Calculated properties

According to HSE06+BSE, trigonal Mg4Zn2S3Se3 [P3m1] has an index of refraction n at a wavelength of 589 nm accounting for electron-hole attraction of 2.401.
At the DFT (r2SCAN) level, tetragonal ordered Mg0.5Zn0.5Te [P-4m2] shows an energy of mixing ΔE_mix (reference states: ZnTe and MgTe, both in space group F-43m) of 19.05 meV atom⁻¹.
According to DFT (PBEsol), chalcopyrite copper gallium selenide has an average volume per atom of 21.5 Å³/atom. As measured, CuGaSe2 (I-42d) has a volume of 21.76 Å³/atom (293 K, diffraction).
According to DD-r²SCANH, monoclinic Tl2ZrCl4IBr [Cm] ((001)-plane biaxial strain: +3%) has a theoretical electronic band gap of 4.50 eV.
At the hybrid DFT (HSE06) level, cubic MgRhCuSn intermetallic [F-43m] shows a C44 of 75.87 GPa and a polycrystalline Poisson's ratio ν (Hill average) of 0.355.
According to optB86b-vdW, ZnAl2O4 spinel [Fd-3m] (-2.25% uniaxial strain along [111]) has an average volume per atom of 9.5 Å³/atom. In the lab, unstrained ZnAl2O4 (Fd-3m) shows a volume of 9.46 Å³/atom (diffraction).
At the hybrid DFT (HSE06) level, trigonal MgScHf intermetallic [P3m1] shows an average volume per atom of 23.6 Å³/atom.
At the r²SCAN+D4 level, Sr4CdO5 [I4/mmm] (remark: without LO-TO splitting) shows a highest Γ-point phonon frequency of 528 cm-1.
At the DFT (PBEsol) level, Sn5Ge4C3 [Cm] shows a heat of formation of 0.45 eV/atom.
According to DFT (PBEsol), orthorhombic YTiB4 (yttrium titanium boride) [Pmmm] has a density of states within about 0.4 eV of the Fermi energy of 0.245 states/eV per atom, an arithmetic mean of the Voigt and Reuss shear moduli of 187.6 GPa, a Young's modulus E in the Hill approximation of 432.0 GPa, a highest phonon frequency at q = 0 for the cell used in the calculation of 902.4 cm-1, an energy of mixing ΔE_mix (reference states: YB2 and TiB2, both in space group P6/mmm) of 96.31 meV atom⁻¹ and a polycrystalline Poisson's ratio ν (Hill average) of 0.152.
According to DFT (r2SCAN), monoclinic Ca2O2Cl3 [C2/m] has a unit-cell parameter a of 12.40 angstrom, a lattice parameter b of 4.040 angstrom, a lattice constant c of 6.165 angstrom, a volumetric mass density of 2.376 g/cc, a mean nearest-neighbour distance of 2.239 angstrom and a conventional unit cell angle β of 98.51 °.
At the DFT (LDA) level, 4H-copper [P6_3/mmc] (remark: doubtful) shows a mean magnitude of the group velocity on the Fermi surface of 9.969 10⁵ m/s.
At the LAK level, rhombohedral Ba2LaPt3Sn3 intermetallic [R32] (remark: doubtful: the cell and its end members may not have kept one structure) shows an energy of mixing ΔE_mix (reference states: BaPtSn and LaPtSn, both in space group P-6m2) of 38.25 meV atom⁻¹.
According to B3LYP, rhombohedral Ti2Hf5C7 (titanium hafnium carbide) [R3m] has an average volume per atom of 15.3 Å³/atom.
According to DFT (PBEsol), orthorhombic K2V2Br5Cl [Amm2] (in the Rb2V2Br5Cl lattice) has a min. optical phonon freq. at Γ (imag. as negative) of -31.38 cm-1.
At the DFT (r2SCAN) level, cubic MgLaYAl intermetallic [F-43m] shows a theoretical electronic band gap of 0.00 eV.
At the hybrid DFT (HSE06) level, monoclinic Al2Cu intermetallic [C2/m] shows a theoretical electronic band gap of 0.00 eV. Measurements on Al2Cu (Al2Cu type, I4/mcm) find a band gap of 0 eV (a metal, no gap).
According to r²SCAN+D3(BJ), trigonal HfTiSe2Te2 [P-3m1] has a min. optical phonon freq. at Γ (imag. as negative) of 26.28 cm-1.
According to PET-OMat-S (machine-learned potential), In3S2 [R-3m] has a heat of formation of -0.39 eV/atom.
According to DFT (PBEsol), monoclinic IrPt2 intermetallic [C2/m] has a theoretical electronic band gap of 0.00 eV.
According to MACE-MPA-0 (machine-learned potential), cubic Eu2FeH6 (europium iron hydride) [Fm-3m] ((001)-plane biaxial strain: +0.5%) has an average volume per atom of 10.6 Å³/atom.
At the RPA@PBEsol level, CoSi2 [P4/mmm] (remark: doubtful: it includes the strain energy of another functional's geometry) shows a heat of formation of -0.20 eV/atom. As measured, CoSi2 (Fm-3m) has a formation enthalpy of -24.6 kcal/mol (298 K).
According to hybrid DFT (HSE06), tetragonal Sc2RuIn intermetallic [P4/mmm] (under an applied pressure of 1.5 GPa) has a min. optical phonon freq. at Γ (imag. as negative) of 115.1 cm-1.
At the r²SCAN+D3(BJ) level, In3GaTe2SeS [Cm] shows an average volume per atom of 31.4 Å³/atom.
According to DFT (r2SCAN), monoclinic Ir2CoNi intermetallic [C2/m] (+0.75% uniaxial deformation along [100]) has a min. optical phonon freq. at Γ (imag. as negative) of 112.6 cm-1.
According to evGW0@PBEsol, chalcopyrite zinc silicon arsenide [I-42d] (under an applied pressure of 6 GPa) has a theoretical electronic band gap of 1.33 eV. Measurements on ZnSiAs2 (chalcopyrite, I-42d) at ambient pressure find a band gap of 1.7 eV (300 K, direct).
According to TM, tetragonal Ca4PbO5 (calcium lead oxide) [I4/m] has a heat of formation of -2.64 eV/atom.
At the DFT (PBEsol) level, rhombohedral V2NbMoC3 (vanadium niobium molybdenum carbide) [R3m] shows a B0 of 277 GPa.
At the DFT (LDA) level, tetragonal BaMgAsBr [P4/nmm] (remark: doubtful: it includes the strain energy of another functional's geometry) shows a heat of formation of -1.45 eV/atom.
At the DFT (PBEsol) level, orthorhombic LaZn2AlGe (lanthanum zinc aluminum germanide) [Imm2] shows an electrical resistivity at 300 K of 36.0 μΩ·cm.
At the optB88-vdW level, hexagonal Zr3RhPd2Al3 intermetallic [P-62m] shows a heat of formation of -0.81 eV/atom.
According to hybrid DFT (HSE06), Pd2In3 [P-3m1] (+2.4% uniaxial strain along [0001], other dimensions held) has a density of states within about 0.2 eV of the Fermi energy of 0.247 states/eV per atom and a uniaxial normal stress (compression negative) of 3.921 GPa.